First-principles data

## KYbSiS4 (space group P21)
DFT-PBE results
remark: in its own antiferromagnetic order
magnetic moment per atom: 0.00 μ_B/atom

## B2 RuAl (space group Pm-3m)
rVV10 results
magnetic moment per atom: 0.00 μ_B/atom

## CePt2 (space group Fd-3m)
r²SCAN+rVV10 results
magnetic moment per atom: 0.33 μ_B/atom

## hexagonal Sc3In (space group P63/mmc)
vdW-DF2 results
magnetic moment per atom: 0.32 μ_B/atom
measured: saturation moment per atom = 0.045 μB (hexagonal)

## NiCO3 (space group R-3c)
revTPSS results
remark: in its own antiferromagnetic order
magnetic moment per atom: 0.00 μ_B/atom

## V6O13 (space group C2/m)
revPBE results
magnetic moment per atom: 0.21 μ_B/atom

## TaFe2 (space group P63/mmc)
MS2 results
magnetic moment per atom: 0.90 μ_B/atom

## L21 Cu2MnAl
optB86b-vdW results
magnetic moment per atom: 0.87 μ_B/atom
measured: saturation moment per atom = 1.02 μB (0 K)

## Cs2AgF4 (space group Cmce)
r²SCAN0 results
magnetic moment per atom: 0.14 μ_B/atom
measured: saturation moment per atom = 0.1143 μB (K2NiF4-type layered perovskite, powder, 5 K, field-magnetization scan)

## Fe2TiO4 (space group Imma)
DFT-HSE06 results
magnetic moment per atom: 0.00 μ_B/atom
measured: Fe2TiO4 (spinel, Fd-3m): saturation moment per atom = 0.0514 μB

## α-CoI2 (space group P-3m1)
DFT-HSE06 results
remark: in its own antiferromagnetic order
magnetic moment per atom: 0.00 μ_B/atom

## perovskite YTiO3 (space group Pnma)
vdW-DF-cx results
magnetic moment per atom: 0.20 μ_B/atom
measured: saturation moment per atom = 0.16 μB (orthorhombic GdFeO3-type perovskite, single crystal, magnetometry)

## monoclinic CuO
BLYP results
magnetic moment per atom: 0.00 μ_B/atom

## MnPt (space group P4/mmm)
PBE+D3 results
remark: in its own antiferromagnetic order
magnetic moment per atom: 0.00 μ_B/atom

## C16 Zr2Ni (space group I4/mcm)
rev-vdW-DF2 results
magnetic moment per atom: 0.00 μ_B/atom

## CrOCl (space group Pmmn)
revPBE results
remark: it relaxed far from the starting structure
magnetic moment per atom: 1.00 μ_B/atom

## CeB4 (space group P4/mbm)
rev-vdW-DF2 results
magnetic moment per atom: 0.00 μ_B/atom

## V5Ge3 (space group I4/mcm)
RPBE results
magnetic moment per atom: 0.00 μ_B/atom

## xenotime YbPO4
DFT (LDA) results
magnetic moment per atom: 0.17 μ_B/atom

## KYbW2O8 (space group C2/c)
rev-vdW-DF2 results
magnetic moment per atom: 0.08 μ_B/atom

## IrSi3 (space group P63mc)
vdW-DF3-opt2 results
magnetic moment per atom: 0.00 μ_B/atom

## orthorhombic NdFeO3
revPBE results
remark: in its own antiferromagnetic order; 4f moments left out
magnetic moment per atom: 0.00 μ_B/atom

## EuCd2P2 (space group P-3m1)
BEEF-vdW results
magnetic moment per atom: 1.40 μ_B/atom
measured: saturation moment per atom = 1.38 μB (trigonal CaAl2Si2-type, 1.8 K, magnetometry)

## FeSi-type CrSi
DFT-PBE results
magnetic moment per atom: 0.15 μ_B/atom

## olivine LiFePO4
revPBE+D3 results
remark: D3 may have made this false; in its own antiferromagnetic order
magnetic moment per atom: 0.00 μ_B/atom
measured: saturation moment per atom = 0.6286 μB (orthorhombic olivine, single crystal, in a saturating field, 5 K, pulsed-field magnetization)

## L21 Ni2HfGa
optB88-vdW results
magnetic moment per atom: 0.00 μ_B/atom

## braunite Mn7SiO12
DFT-HSE06 results
magnetic moment per atom: 1.45 μ_B/atom

## WAl4 (space group Cm)
r²SCAN+rVV10 results
magnetic moment per atom: 0.00 μ_B/atom

## almandine garnet Fe3Al2Si3O12
PBE+D3 results
remark: D3 may have made this false
magnetic moment per atom: 0.20 μ_B/atom

## cubic Laves phase TaCo2
rVV10 results
magnetic moment per atom: 0.21 μ_B/atom

## NaCl-type YbAs
OFR2 results
magnetic moment per atom: 0.00 μ_B/atom

## BaFeF4 (space group Cmc21)
revPBE+D3 results
remark: in its own antiferromagnetic order
magnetic moment per atom: 0.00 μ_B/atom